{"formula": "BaFe2PbO6", "sg": "P4/mmm", "xc": "DFT-PBE", "density of states within about 0.2 eV of the Fermi level [states/eV per atom]": 0.218, "spin polarisation near the Fermi level [%]": -8.97, "largest spin moment on one atom [μB]": 2.860}
{"formula": "NaTiAs", "sg": "P4/nmm", "xc": "DFT-PBEsol", "volume [Å³/atom]": 20.6}
{"formula": "In4PAs3", "sg": "Amm2", "xc": "B3PW91", "calculated smallest direct gap [eV]": 0.886}
{"formula": "B2FeNi", "sg": "Amm2", "case": "+1% biaxial strain parallel to (001)", "xc": "DFT-PBE", "density of states within about 0.2 eV of the Fermi level [states/eV per atom]": 0.431, "mean Fermi velocity [10⁵ m/s]": 3.159, "spin polarisation near the Fermi level [%]": 9.20, "largest spin moment on one atom [μB]": 1.030}
{"formula": "As3Ga4P", "sg": "Amm2", "case": "-1.5% biaxial strain parallel to (001)", "xc": "DFT-PBEsol", "volume [Å³/atom]": 21.6}
{"formula": "Cu2InGaO4", "sg": "C2/m", "case": "at 2.5 GPa", "xc": "DFT-r2SCAN", "calculated smallest direct gap [eV]": 1.098}
{"formula": "Pb2HfTiO6", "sg": "I4/m", "xc": "DFT-PBE", "calculated smallest direct gap [eV]": 2.350}
{"formula": "H2ZnO2", "case": "sheet, +1% biaxial strain in its plane", "xc": "DFT-HSE06", "calculated band gap [eV]": 3.93}
{"formula": "chalcopyrite CuInTe2", "xc": "PBE+D3", "volume [Å³/atom]": 29.9, "experimental value": "volume = 29.33 Å³/atom (diffraction)"}
{"formula": "GeSi2N4", "sg": "Pm", "case": "-0.8% biaxial strain in the (001) plane", "xc": "PET-MAD-S 1.6 (machine-learned potential)", "volume [Å³/atom]": 10.9}
{"formula": "Al4In2N5Sb", "sg": "P3m1", "case": "P = 1 GPa", "xc": "SCAN", "density of states within about 0.4 eV of the Fermi level [states/eV per atom]": 0.107}
{"formula": "O3SnZr", "sg": "Pm-3m", "xc": "PBE+U", "bulk modulus [GPa]": 157}